We ran r2SCAN, against HSE06's band edges on P on S's site in Rb2Zn3S4 (Ibam) and found that its donor ionisation energy (EC − ED) is 2.64 eV.
When GaAs with a GaSb content of 45% and beryllium doping of 10^19.62 cm⁻³, for a growth temperature of 700 °C and an anion share of 0.59 is calculated with HSE (33% exact exchange) defect energies in mass action, the log10 of the p-type carrier density in 1/cm³ is 19.62, the log₁₀ solid solubility (cm⁻³) is 19.89 and the supersaturation expressed as a chemical potential difference is -0.120 eV.
We ran r2SCAN on B8 Nb5 O2 (P-3m1) and found that its net magnetization is 0.00 Bohr magnetons per atom.
We ran r2SCAN on GdRu2SiC (Cmcm) and found that its largest atomic magnetic moment is 6.99 μB, its magnetization is 0.00 T, its spin polarization ratio at the Fermi energy (absolute value) is 0.0 % and its FM stabilisation energy against the most favourable competing order is -5 meV per magnetic atom.
When As2 Ba1 Mo2 (I4/mmm) is calculated with r2SCAN, the density is 7.15 g/cm3, the crystal binding energy relative to isolated atoms is 4.43 eV/atom and the N(EF) is 0.57 per eV per atom.
We ran PBE on the (10-10) surface of Pb3 Y5 (P63/mcm) and found that its E_surf is 1.00 J m⁻².
When α-quartz GeO2 (P3121) is calculated with r2SCAN, the formation energy is -1.76 eV/atom. In experiments on it, the formation enthalpy is -557.82 kJ/mol (hexagonal, 298 K).
When Ga4SbAs3 (Pmn21) is calculated with r2SCAN+rVV10, the density is 5.44 g/cm3, the signed distance to the hull of all other phases (positive above) is 27 meV atom⁻¹ and the crystal binding energy relative to isolated atoms is 3.37 eV/atom.
We ran r2SCAN on LaCuTe2 (P21/c) and found that its net magnetization is 0.00 Bohr magnetons per atom.
We ran r2SCAN on K2 O6 Te1 Zr1 (Fm-3m) and found that its formation energy is -2.29 eV/atom.
We ran PBE on Pt3BBi (P4mm) and found that its density is 16.15 g/cm3, its signed distance to the hull of all other phases (positive above) is 90 meV atom⁻¹, its crystal binding energy relative to isolated atoms is 5.25 eV/atom and its N(EF) is 0.25 per eV per atom.
When ATO-framework SiO2 at T = 207 K and P = 6 bar (Kr/Ar mixture, 10% Kr) is calculated with VASP (PBE-D3), the sorption selectivity is 31.9.
When LuPS (Pnma) is calculated with r2SCAN, the net magnetization is 0.00 Bohr magnetons per atom.
When La2 Sb1 (I4/mmm) is calculated with r2SCAN, the theoretical band gap Eg is 0.00 eV. In experiments on it, the band gap is 0 eV (a metal, no gap).
We ran r2SCAN on LuSF (I4/m) and found that its average volume per atom is 19.9 Å³ per atom. Measurements on LuSF (R-3m) find a volume of 18.72 Å³/atom (diffraction).
We ran PBE on the (103) surface of VPS (Immm) and found that its E_surf is 0.50 J m⁻².
We ran r2SCAN+rVV10 on GaSbO4 (gallium antimonate) (I41md) and found that its average volume per atom is 10.7 Å³ per atom.
We ran r2SCAN on KIF6 (R-3) and found that its conduction-band density of states effective mass is 11.86 mₑ, its effective electron mass mn* in the direction of lowest mass is 3.98 mₑ, its m*e along the heaviest axis is 5.01 mₑ, its energy of the next band above the CBM at the same k-point, relative to the CBM is 0.22 eV, its hole density-of-states effective mass is 9.40 mₑ and its smallest principal effective mass of holes is 4.22 mₑ.
We ran r2SCAN on WS2: monolayer WS2 with 1 O and 2 H added, and 2 W removed, structure 5c424e and found that its energy difference ΔE with respect to the starting configuration is 0.60 eV.
We ran our DFT code (r2SCAN) on SnS:Na ([Na] = 10^18 cm⁻³, growth temperature 400 °C, anion share 1) (remark: an upper limit) and found that its compensating charge density (log10 of the value in cm⁻³) is 12.
We ran our DFT code (r2SCAN) on MoS2:Ta ([Ta] = 10^20.5 cm⁻³, growth temperature 1100 °C, anion share 1) (remark: an upper limit) and found that its compensating charge density (log10 of the value in cm⁻³) is 12.
When Li2O (Fm-3m) (ion: Li, by: vacancy, directions: 1) is calculated with r2SCAN (on a learned potential's structures, which DFT didn't relax again where its forces were small, with any size correction from that potential's own relaxations), the migration barrier for vacancy-mediated Li diffusion is 0.28 eV.
We ran r2SCAN+rVV10 on Ag1 Sc1 Se2 (P-3m1) and found that its net magnetization is 0.00 Bohr magnetons per atom.
We ran r2SCAN on the (001) surface of Ca1 Fe1 Ir1 Si2 (I-4m2) (another cut of the same face) and found that its E_surf is 1.43 J m⁻².
When the (001) surface of Cl12 F12 K5 Li1 Sc6 (P21) is calculated with r2SCAN, the VBM depth below vacuum is 6.27 eV.
When the (100) surface of AlSi3C4 (P-43m) is calculated with r2SCAN, the E_surf is 2.75 J m⁻².
When WSe2:Nb ([Nb] = 10^20.51 cm⁻³, growth temperature 1100 °C, anion share 0.55) is calculated with our DFT code (r2SCAN) (remark: an upper limit), the compensating charge density (log10 of the value in cm⁻³) is 12.
When YZrSi2 (Pmmn) is calculated with r2SCAN, the net magnetization is 0.00 Bohr magnetons per atom.
We ran r2SCAN+rVV10 on the (111) surface of Hg1 Lu2 S4 (Fd-3m) and found that its E_surf is 0.82 J m⁻².
When Al3 B2 Li1 O8 (Pmc21) is calculated with r2SCAN, the net magnetization is 0.00 Bohr magnetons per atom.
When the (001) surface of BaAgAs (P4/nmm) is calculated with r2SCAN, the vacuum work function is 1.53 eV.
We ran HSE06 on CuAlBr4 (P-42c) and found that its theoretical direct band gap is 4.10 eV. Experimentally, CuAlBr4 (P-42c) has an optical gap of 4.39 eV (powder, diffuse reflectance onset).